DFT results

compound	space group	system	observed	theory	result
strontium hafnium titanium oxide Sr2HfTiO6	P4/mmm	P = 6 GPa	-	PBEsol	lattice parameter along the a axis 5.586 Å; unit-cell edge length c 3.981 Å; density ρ 6.652 g cm⁻³; mean nearest-neighbour distance 2.115 Å
Si5Ge3Sn2	R3m	-1.2% uniaxial strain along [0001]	-	r2SCAN	lattice parameter along the a axis 4.066 Å; unit-cell edge length c 49.17 Å; density ρ 4.216 g cm⁻³; mean nearest-neighbour distance 2.426 Å; smallest first-neighbour distance of silicon 2.340 Å; largest Si–ligand distance in the first coordination shell 2.568 Å
WMo3Se3S3Te2	Pm	ε_biax = +3% in the (001) plane	-	PBE+D3(BJ)	lattice parameter along the a axis 5.820 Å; unit-cell parameter b 3.381 Å; unit-cell edge length c 12.76 Å; density ρ 7.012 g cm⁻³; mean nearest-neighbour distance 2.504 Å; smallest first-neighbour distance of molybdenum 2.423 Å
γ-CuI	F-43m	-	a = 6.04 Å (cF8), density 5.62 g/cm³ (marshite, 298 K)	r2SCAN	lattice parameter along the a axis 6.023 Å; density ρ 5.791 g cm⁻³; mean nearest-neighbour distance 2.608 Å
Pt2GeSi	Pmc2_1	-	-	PBEsol	lattice parameter along the a axis 3.665 Å; unit-cell parameter b 5.998 Å; unit-cell edge length c 5.659 Å; density ρ 13.11 g cm⁻³; mean nearest-neighbour distance 2.437 Å; smallest first-neighbour distance of germanium 2.494 Å
gallium aluminum nitride GaAlN2	R3m	ε_biax = +2% in the (0001) plane	-	PBE	lattice parameter along the a axis 3.228 Å; unit-cell edge length c 15.39 Å; density ρ 4.475 g cm⁻³; mean nearest-neighbour distance 1.933 Å; smallest first-neighbour distance of gallium 1.980 Å; largest Ga–ligand distance in the first coordination shell 1.984 Å
Mg3P2	Pn-3m	-1.5% biaxial strain in the (111) plane	unstrained Mg3P2 (Ia-3): density 2.055 g/cm³; unstrained Mg3P2 (Pn-3m): a = 5.92 Å (diffraction)	PBE	lattice parameter along the a axis 5.977 Å; density ρ 2.098 g cm⁻³; mean nearest-neighbour distance 2.576 Å; smallest first-neighbour distance of phosphorus 2.571 Å; largest P–ligand distance in the first coordination shell 2.611 Å; perpendicular strain ε⊥ along the (111) normal 0.844 %
InGaAsSb	Pmm2	-	-	r2SCAN	lattice parameter along the a axis 4.297 Å; unit-cell parameter b 4.336 Å; unit-cell edge length c 6.159 Å; density ρ 5.516 g cm⁻³; mean nearest-neighbour distance 2.591 Å
Rb2Ge2Cl3Br3	P-4m2	-	-	PBEsol	lattice parameter along the a axis 5.311 Å; unit-cell edge length c 10.63 Å; density ρ 3.668 g cm⁻³; mean nearest-neighbour distance 2.852 Å
wurtz-stannite Li2CdSnS4	-	ε_biax = +1.2% in the (001) plane	Li2CdSnS4 (Pmn21): a = 7.955, b = 6.968, c = 6.489 Å (single crystal, 295 K, single-crystal X-ray diffraction, on the paper's own axes)	PBEsol	lattice parameter along the a axis 8.036 Å; unit-cell parameter b 7.018 Å; unit-cell edge length c 6.435 Å; density ρ 3.416 g cm⁻³; mean nearest-neighbour distance 2.422 Å; smallest first-neighbour distance of lithium 2.407 Å
intermetallic NbCo2Al	P4/mmm	-	-	PBE	lattice parameter along the a axis 2.797 Å; unit-cell edge length c 6.588 Å; density ρ 7.662 g cm⁻³; mean nearest-neighbour distance 2.525 Å
SiGe	Cm	P = 1 GPa	-	PBEsol	lattice parameter along the a axis 12.97 Å; unit-cell parameter b 3.916 Å; unit-cell edge length c 5.532 Å; density ρ 3.945 g cm⁻³; mean nearest-neighbour distance 2.373 Å; smallest first-neighbour distance of germanium 2.395 Å
Cs4CrSbO5	Cm	-	-	PBE+U	lattice parameter along the a axis 11.18 Å; unit-cell parameter b 6.972 Å; unit-cell edge length c 8.398 Å; angle between the a and c axes of the conventional cell 101.0 degrees
intermetallic LaCoAl4	Pmma	[001] axis strained uniaxially by -2.4%	LaCoAl4 (Pmma): a = 7.701, b = 4.082, c = 7.023 Å (diffraction, on the paper's own axes); unstrained LaCoAl4 (orthorhombic, Pmma): density 4.61 g/cm³	PBEsol	lattice parameter along the a axis 7.664 Å; unit-cell parameter b 4.049 Å; unit-cell edge length c 6.758 Å; density ρ 4.842 g cm⁻³; mean nearest-neighbour distance 2.524 Å; smallest first-neighbour distance of cobalt 2.286 Å
InSc3O6	R3	+2% biaxial strain in the (0001) plane	-	PBE	lattice parameter along the a axis 5.526 Å; unit-cell edge length c 14.25 Å; density ρ 4.569 g cm⁻³; mean nearest-neighbour distance 2.112 Å; smallest first-neighbour distance of scandium 2.104 Å; largest Sc–ligand distance in the first coordination shell 2.235 Å
WMoS3O	Amm2	-	-	r2SCAN	lattice parameter along the a axis 3.140 Å; unit-cell parameter b 8.315 Å; unit-cell edge length c 7.501 Å; density ρ 6.648 g cm⁻³; mean nearest-neighbour distance 2.204 Å
hafnium zirconium oxide Hf3ZrO8	I-42m	-	-	PBEsol	lattice parameter along the a axis 5.049 Å; unit-cell edge length c 10.31 Å; density ρ 9.537 g cm⁻³; mean nearest-neighbour distance 2.068 Å
In3GaTe4	I422	+0.75% biaxial strain in the (001) plane	-	LDA	lattice parameter along the a axis 8.148 Å; unit-cell edge length c 6.907 Å; density ρ 6.696 g cm⁻³; mean nearest-neighbour distance 2.961 Å; smallest first-neighbour distance of tellurium 2.807 Å; largest Te–ligand distance in the first coordination shell 2.807 Å
tungsten chromium boride WCrB8	C2/m	ε_biax = -4.5% in the (100) plane	-	PBE	lattice parameter along the a axis 7.632 Å; unit-cell parameter b 2.793 Å; unit-cell edge length c 7.109 Å; density ρ 7.135 g cm⁻³; mean nearest-neighbour distance 1.796 Å; smallest first-neighbour distance of tungsten 2.135 Å
tantalum niobium carbide TaNb5C6	R32	P = 3 GPa	-	PBE	lattice parameter along the a axis 5.270 Å; unit-cell edge length c 17.21 Å; density ρ 8.635 g cm⁻³; mean nearest-neighbour distance 2.265 Å; average distance from the C site to its 6 nearest neighbors 2.268 Å
YNb3C3	P-6m2	-	-	PBE	lattice parameter along the a axis 3.476 Å; unit-cell edge length c 10.90 Å; density ρ 5.876 g cm⁻³; mean nearest-neighbour distance 2.132 Å; smallest first-neighbour distance of niobium 2.007 Å; largest Nb–ligand distance in the first coordination shell 2.362 Å
8H-zinc sulphide	-	-	a = 3.82, c = 24.96 Å (8H); ZnS (phase not stated): density 4.079 g/cm³ (300 K)	PBEsol	lattice parameter along the a axis 3.787 Å; unit-cell edge length c 24.77 Å; density ρ 4.208 g cm⁻³; mean nearest-neighbour distance 2.319 Å
Pb8SSe7	Amm2	-	-	rev-vdW-DF2	lattice parameter along the a axis 12.32 Å; unit-cell parameter b 8.679 Å; unit-cell edge length c 8.683 Å; density ρ 8.018 g cm⁻³; mean nearest-neighbour distance 3.038 Å; smallest first-neighbour distance of sulfur 2.973 Å
GeSi2N4	Cc	ε_biax = -1% in the (001) plane	-	PBE	lattice parameter along the a axis 6.512 Å; unit-cell parameter b 9.299 Å; unit-cell edge length c 5.724 Å; density ρ 4.300 g cm⁻³; mean nearest-neighbour distance 1.755 Å; smallest first-neighbour distance of germanium 1.825 Å